Simulation summary

Compound & Space group & System & Theory & Remark & Result & experiment \\
\hline
monoclinic In3ZnBa2 & Cm & - & r2SCAN meta-GGA & - & electron-phonon coupling constant λ 0.440; electrons' mean free path at 300 K 5.459 nm & - \\
orthorhombic Al2LiTi3 & Cmmm & with the lattice vectors of Ti3ZnAl2 & DFT (PBEsol) & - & electron-phonon coupling constant λ 0.388; electrons' mean free path at 300 K 3.704 nm & - \\
cubic Pt7Zr & Fm-3m & - & r2SCAN meta-GGA & - & electron-phonon coupling constant λ 0.374; electrons' mean free path at 300 K 5.722 nm & - \\
ZrTi3C4 & Pm-3m & - & r2SCAN meta-GGA & - & electron-phonon coupling constant λ 0.232; electrons' mean free path at 300 K 16.23 nm & - \\
orthorhombic ordered Zr0.25Hf0.75C & Cmmm & - & DFT (PBEsol) & - & electron-phonon coupling constant λ 0.178; electrons' mean free path at 300 K 22.55 nm & - \\
cubic Cu6Mg2C & Fm-3m & - & r2SCAN meta-GGA & - & electron-phonon coupling constant λ 0.679; electrons' mean free path at 300 K 4.978 nm & - \\
monoclinic TiWNbC3 & Cm & - & r2SCAN meta-GGA & doubtful & electron-phonon coupling constant λ 2.293; electrons' mean free path at 300 K 0.812 nm & - \\
Zr2AgIn & Cmmm & on the lattice of Zr2ZnIn & DFT (PBEsol) & - & electron-phonon coupling constant λ 0.631; electrons' mean free path at 300 K 3.719 nm & - \\
orthorhombic Zn5Pt3 & Cmmm & - & r2SCAN meta-GGA & - & electron-phonon coupling constant λ 0.306; electrons' mean free path at 300 K 15.12 nm & - \\
orthorhombic Mo6NbV & Amm2 & - & r2SCAN meta-GGA & - & electron-phonon coupling constant λ 0.265; electrons' mean free path at 300 K 16.73 nm & - \\
cubic InPt4Sr & F-43m & - & r2SCAN meta-GGA & - & electron-phonon coupling constant λ 0.363; electrons' mean free path at 300 K 7.006 nm & - \\
Ta2AuAl & Cmm2 & on the lattice of Ta2AuZn & DFT (PBEsol) & doubtful & electron-phonon coupling constant λ 0.393 & - \\
VMo3N4 & P-6m2 & +3.6% shear strain between [0001] and [1-100] & r2SCAN meta-GGA & doubtful & electron-phonon coupling constant λ 0.973; electrons' mean free path at 300 K 3.268 nm & - \\
orthorhombic OsB2 & - & - & r2SCAN meta-GGA & - & electron-phonon coupling constant λ 0.486; electrons' mean free path at 300 K 6.828 nm & electron–phonon coupling constant = 0.5 (by McMillan's formula, inverted McMillan formula) \\
orthorhombic Zr3Sc & Pmm2 & - & r2SCAN meta-GGA & - & electron-phonon coupling constant λ 0.390; electrons' mean free path at 300 K 4.359 nm & - \\
orthorhombic AuTa & Pmmn & - & r2SCAN meta-GGA & - & electron-phonon coupling constant λ 0.396; electrons' mean free path at 300 K 7.430 nm & - \\
Ir7Zn & Fm-3m & - & r2SCAN meta-GGA & - & electron-phonon coupling constant λ 0.528; electrons' mean free path at 300 K 6.337 nm & - \\
orthorhombic AlNbTi & Imm2 & - & r2SCAN meta-GGA & - & electron-phonon coupling constant λ 0.756; electrons' mean free path at 300 K 2.121 nm & - \\
Ta3NbW4 & Cmmm & - & r2SCAN meta-GGA & - & electron-phonon coupling constant λ 0.479; electrons' mean free path at 300 K 10.57 nm & - \\
cubic RuW2Ta & F-43m & - & DFT (PBEsol) & doubtful: two programs disagree under PBEsol & electron-phonon coupling constant λ 0.750 & - \\
orthorhombic WNbSbP & Imm2 & with the lattice vectors of NbWAsP & r2SCAN meta-GGA & - & electron-phonon coupling constant λ 0.339; electrons' mean free path at 300 K 8.817 nm & - \\
fluorite-type NiSi2 & - & - & r2SCAN meta-GGA & - & electron-phonon coupling constant λ 0.275; electrons' mean free path at 300 K 13.93 nm & - \\
monoclinic Mo3TaW2 & P2/m & - & r2SCAN meta-GGA & - & electron-phonon coupling constant λ 0.241; electrons' mean free path at 300 K 20.20 nm & - \\
Ag & - & - & DFT (PBEsol) & - & electron-phonon coupling constant λ 0.124; electrons' mean free path at 300 K 52.86 nm & electron–phonon coupling constant = 0.13 (recommended thermodynamic lambda) \\